Calculations on NaAcRe<sub>2</sub>O<sub>6</sub> (sodium actinium rhenium oxide) (Pmma) with r2SCAN yield a heat of formation of -2.2 eV/atom.
Calculations on Ta<sub>4</sub>Co<sub>2</sub>N (tantalum cobalt nitride) (Fd-3m) with r2SCAN yield a heat of formation of -0.6 eV/atom.
Calculations on β-YbAlB<sub>4</sub> with r2SCAN yield a heat of formation of -0.5 eV/atom.
Calculations on CuS<sub>2</sub>Br<sub>6</sub> (P-1) with r²SCAN+rVV10 yield a heat of formation of -0.1 eV/atom.
With r²SCAN+rVV10, we obtain for LiGeN (R-3m) a heat of formation of -0.2 eV/atom.
Calculations on tetragonal LaVO<sub>4</sub> (I4<sub>1</sub>/amd) with PBE yield a heat of formation of -3.1 eV/atom.
Calculations on the Y-Pt compound Y<sub>2</sub>Pt (Pnma) with r2SCAN yield a heat of formation of -1.0 eV/atom.
With r²SCAN0, we obtain for Sr<sub>3</sub>Sc<sub>2</sub>O<sub>5</sub>Br<sub>2</sub> (I4/mmm) a heat of formation of -3.3 eV/atom.
With r²SCAN+U+rVV10, we obtain for CrRuBr6 (P2/c) a heat of formation of -0.7 eV/atom.
Calculations on Y4CuCo3O12 (P-1) with r²SCAN+U yield a heat of formation of -2.5 eV/atom.
With r2SCAN, we obtain for the K-Pt-Bi compound KPtBi (P2<sub>1</sub>/m) (no spin) a heat of formation of -0.4 eV/atom.
With r2SCAN, we obtain for Ca<sub>2</sub>Co<sub>2</sub>GaGe<sub>5</sub> (calcium cobalt gallium germanide) (Ibam) (no spin) a heat of formation of -0.3 eV/atom.
With PBE0, we obtain for RbAgF<sub>4</sub> (rubidium silver fluoride) (I4/mcm) a heat of formation of -1.8 eV/atom.
Calculations on K<sub>3</sub>W<sub>4</sub>O<sub>13</sub> (potassium tungsten oxide) (I4/mmm) with r2SCAN yield a heat of formation of -2.3 eV/atom.
With PBE, we obtain for Ag<sub>2</sub>MgI<sub>4</sub> (silver magnesium iodide) (Fd-3m) a heat of formation of -0.5 eV/atom.
With r²SCAN+U, we obtain for Tl<sub>2</sub>VF<sub>6</sub> (thallium vanadium fluoride) (I4/mmm) a heat of formation of -2.6 eV/atom.
With PBE, we obtain for RbPO<sub>3</sub> (P2<sub>1</sub>/c) a heat of formation of -2.2 eV/atom. As measured, it has a formation enthalpy of -1237 kJ/mol (298.15 K, National Bureau of Standards evaluation of decomposition pressures).
Calculations on (C2H4O)(Br2) (P-1) with r²SCAN+D4 yield a heat of formation of -0.3 eV/atom.
Calculations on Ag3O (P-31m) with r2SCAN yield a heat of formation of -0.1 eV/atom.
With r2SCAN, we obtain for V<sub>6</sub>CoSb (vanadium cobalt antimonide) (Pm-3) a heat of formation of -0.1 eV/atom.
With r2SCAN, we obtain for GeV4S8 (F-43m) a heat of formation of -1.0 eV/atom.
Calculations on ZnMn<sub>2</sub>O<sub>4</sub>F<sub>2</sub> (P4<sub>2</sub>/mnm) with PBE yield a heat of formation of -1.7 eV/atom.
Calculations on Mn5Si3-type Zr5Si3 (P63/mcm) with PBEsol yield a heat of formation of -0.9 eV/atom. Experiment gives it a formation enthalpy of -146.7 kcal/mol (298 K).
With HSE06+D3, we obtain for ZrSe<sub>2</sub> (zirconium selenide) (P-3m1) a heat of formation of -1.5 eV/atom.
With r2SCAN, we obtain for the K-Pt compound K<sub>2</sub>Pt (Fm-3m) a heat of formation of 0.0 eV/atom.
Calculations on K<sub>2</sub>NaInH<sub>6</sub> (potassium sodium indium hydride) (Fm-3m) with r²SCANh yield a heat of formation of -0.2 eV/atom.
Calculations on NaTlF<sub>2</sub> (sodium thallium fluoride) (P4/mmm) with r2SCAN yield a heat of formation of -2.3 eV/atom.
With HSE06, we obtain for LiHCO<sub>3</sub> (Cc) a heat of formation of -1.6 eV/atom.
With r²SCAN+U, we obtain for Ni2VO4F (I41/amd) a heat of formation of -2.0 eV/atom.
Calculations on ZrH (zirconium hydride) (Pnma) with r2SCAN yield a heat of formation of -0.4 eV/atom.
With r2SCAN, we obtain for Rb<sub>2</sub>AlF<sub>5</sub> (rubidium aluminum fluoride) (P4/mmm) a heat of formation of -3.5 eV/atom.
Calculations on the Mn-Os compound Mn<sub>2</sub>Os (Pnma) with r2SCAN yield a heat of formation of 0.0 eV/atom.